DFT results

When Ga6P2AsSb3 (Pmm2) (on the lattice of In6P2AsSb3) is calculated with DFT (PBEsol), the bulk modulus K is 19 GPa.
When Ru2GeSi (P21) is calculated with DFT (PBE), the bulk modulus K is 188 GPa.
Experimentally, Mo (Im-3m) has a bulk modulus of 272.5 GPa (298 K, isothermal). When Mo (Im-3m) is calculated with PBEsol+SOC, the bulk modulus K is 279 GPa.
When Mo3Ni (Pm-3m) is calculated with PET-OMat-S (machine-learned potential), the bulk modulus K is 219 GPa.
When Rb2TaNbO6 (Pmm2) is calculated with SevenNet-l3i5 (machine-learned potential), the bulk modulus K is 63 GPa.
When GeTe (R3m) is measured, the bulk modulus is 36.7 GPa (resonant ultrasound spectroscopy at room temperature). We ran DFT (PBEsol) on cubic GeTe and found that its bulk modulus K is 56 GPa.
We ran Stillinger-Weber (force field) on Cd3SSeTe (P3m1) and found that its bulk modulus K is 50 GPa.
We ran GFN1-xTB (tight binding) on Sn6Ge3Si (R3m) and found that its bulk modulus K is 57 GPa.
When GaAlAsSb (Pmm2) is calculated with DFT (PBEsol), the bulk modulus K is 60 GPa.
When Al3PAs2 (P3m1) is calculated with MACE-MPA-0 (machine-learned potential), the bulk modulus K is 88 GPa.
When Fe2Co2PtAu3 (P4mm) is calculated with MACE-MPA-0 (machine-learned potential), the bulk modulus K is 141 GPa.
When MgZnIn4O8 (F-43m) is calculated with MACE-MPA-0 (machine-learned potential), the bulk modulus K is 130 GPa.
We ran DFT (PBE) on Cd2HgSe3 (Imm2) and found that its bulk modulus K is 44 GPa.
When Al3As2Sb (Imm2) is calculated with DFT (PBE), the bulk modulus K is 60 GPa.
We ran PET-OMat-S (machine-learned potential) on PdNi3Ti2Si2 (Pmm2) and found that its bulk modulus K is 166 GPa.
We ran PET-OMat-S (machine-learned potential) on V2GeSi3 (C2) and found that its bulk modulus K is 163 GPa.
When MnFe2Co (P3m1) is calculated with MEAM (force field), the bulk modulus K is 176 GPa.
When BaLaCu2O6 (P4/mmm) is calculated with DFT (PBE), the bulk modulus K is 143 GPa.
We ran DFT (PBE) on ScRu3C (Pm-3m) and found that its bulk modulus K is 239 GPa.
We ran PET-OMAD-S (machine-learned potential) on TaNb5C6 (Pmm2) and found that its bulk modulus K is 261 GPa.
We ran PET-OMat-S (machine-learned potential) on GeSi2C3 (P6_3mc) and found that its bulk modulus K is 195 GPa.
Measurements on SiC (β (cubic), F-43m) find a bulk modulus of 224 GPa. We ran PET-OMat-S (machine-learned potential) on B1 SiC and found that its bulk modulus K is 265 GPa.
When Y2Ga3Al3N8 (Pm) is calculated with PET-OMAD-S (machine-learned potential), the bulk modulus K is 158 GPa.
As measured, TiN (Fm-3m) has a bulk modulus of 277 GPa. We ran DFT (LDA) on δ-TiN and found that its bulk modulus K is 322 GPa.
Measurements on Si (cubic) find a bulk modulus of 97.6 GPa (single crystal, 298 K, from elastic constants, polynomial fit at zero pressure, picosecond acoustics). When β-tin Si (I4_1/amd) is calculated with DFT (r2SCAN), the bulk modulus K is 110 GPa.
As measured, Co (Fm-3m) has a bulk modulus of 182 GPa (300 K). We ran DFT (PBEsol) on Co (Fm-3m) and found that its bulk modulus K is 248 GPa.
When ScTaO4 (P2_1) is calculated with DFT (PBEsol), the bulk modulus K is 203 GPa.
When LiCuBi2S6 (R3) is calculated with MACE-MPA-0 (machine-learned potential), the bulk modulus K is 57 GPa.
When MnSeO4 (Cmcm) is calculated with DFT (PBEsol) (remark: not the ground state), the bulk modulus K is 60 GPa.
We ran PET-OMat-S (machine-learned potential) on SnZn4S5 (R3m) and found that its bulk modulus K is 61 GPa.
As measured, InN (Fm-3m) has a bulk modulus of 170 GPa. When rock-salt InN (Fm-3m) is calculated with DFT (LDA), the bulk modulus K is 185 GPa.
When Ba4Zr3SnO12 (P4/mmm) is calculated with DFT (PBEsol), the bulk modulus K is 160 GPa.